Computed values

When C14H12Cl6Si2 (P-1) is measured, the volume is 13.78 Å³/atom (293 K, diffraction). We ran HSE06+D3 on C14H12Cl6Si2 (P-1) and found that its volume per atom is 13.6 Å3/atom.
When PtCoFe9Mn (I4/mmm) (I4/mmm-type order, 0% pairs of dissimilar atoms) is calculated with MACE-MPA-0 (machine-learned potential), the ΔE relative to the P4mm configuration is 1.446 meV atom⁻¹.
We ran LDA on InCuPdTi (F-43m) and found that its volume per atom is 14.9 Å3/atom.
When Ga2AgS3Cl (Cm) is calculated with LDA (remark: doubtful), the hole effective mass (harmonic mean over directions) is 0.937 m₀.
When NbAu (P4/mmm) is calculated with PBEsol, the lowest zone-center optical phonon frequency (negative if imaginary) is 132.5 cm⁻¹.
We ran GFN1-xTB (tight binding) on Ga3P2As (Immm) and found that its volume per atom is 18.8 Å3/atom.
In experiments on PtMn3 (phase not stated), the ordered moment is 3 μB (for Mn, 77 K, atomically ordered). When PtMn3 (P-4m2) is calculated with mBEEF, the density of states within about 0.4 eV of the Fermi energy is 0.611 states/eV per atom and the maximum local spin moment is 3.579 μ_B.
When VNaCs2I6 (P-3m1) is calculated with MS0 (remark: doubtful: it includes the strain energy of another functional's geometry), the formation enthalpy is -1.32 eV/atom.
When Co2YB2 (Fddd) is calculated with HSE06, the density of states within about 0.2 eV of the Fermi energy is 0.298 states/eV per atom.
When Hf5C4O (R-3m) (uniaxially strained by -2% along [11-20]) is calculated with PBEsol, the volume per atom is 12.0 Å3/atom.
We ran PBEsol on Al3Co2Fe (I4/mmm) (I4/mmm-type order, 67% pairs of dissimilar atoms) and found that its volume per atom is 11.3 Å3/atom.
When PdCo2Fe5 (I-4m2) is calculated with r2SCAN (remark: doubtful: it includes the strain energy of another functional's geometry), the formation enthalpy is -0.03 eV/atom.
We ran PBEsol on Sr2SiGeH12 (R-3m) (+1.2% biaxial strain in the (0001) plane) and found that its strain energy Es is 0.654 meV atom⁻¹ and its half-trace of the in-plane stress tensor (compression negative) is 1.144 GPa.
We ran PBEsol on HfTi3C2N2 (R-3m) and found that its theoretical bandgap energy is 0.00 eV.
When Zr3CrSe8 (P-3m1) is calculated with r2SCAN+rVV10, the volume per atom is 24.3 Å3/atom.
We ran rVV10 on Sn2VS6 (C2/m) and found that its volume per atom is 22.0 Å3/atom.
When Ti3Se4 (C2/m) (uniaxially strained by -0.75% along [001]) is calculated with PBEsol, the volume per atom is 18.7 Å3/atom.
We ran r2SCAN on Al6InP7 (R3m) (uniaxially strained by +1% along [11-20]) and found that its volume per atom is 21.3 Å3/atom.
We ran r2SCAN on SnInO4 (I-4m2) (-3.6% biaxial strain in the (110) plane) and found that its volume per atom is 14.0 Å3/atom.
We ran HSE06 on Fe2CoNiGe8 (Immm) (+1.6% biaxial strain in the (010) plane) and found that its density of states within about 0.4 eV of the Fermi energy is 0.221 states/eV per atom, its degree of spin polarisation around EF is -4.61 % and its maximum local spin moment is 1.705 μ_B.
When an isolated sheet of C3NH5Cl is calculated with r2SCAN, the electron affinity is 2.48 eV.
When CrTlO2Cl2 (Pmm2) (alternating spin-up and spin-down (001) planes) is calculated with r2SCAN+rVV10, the volume per atom is 18.1 Å3/atom.
We ran r2SCAN on RuSrBa2O6 (Fm-3m) and found that its density of states within about 0.2 eV of the Fermi energy is 0.507 states/eV per atom, its degree of spin polarisation around EF is 100 %, its stiffness matrix element C11 is 215.3 GPa, its stiffness matrix element C12 is 63.50 GPa, its stiffness matrix element C44 is 17.96 GPa and its maximum local spin moment is 1.417 μ_B.
As measured, unstrained YSe (Fm-3m) has a band gap of 0 eV (a metal, no gap). We ran M06-SX on rock-salt yttrium monoselenide (uniaxially strained by +1.6% along [001]) and found that its theoretical bandgap energy is 0.00 eV.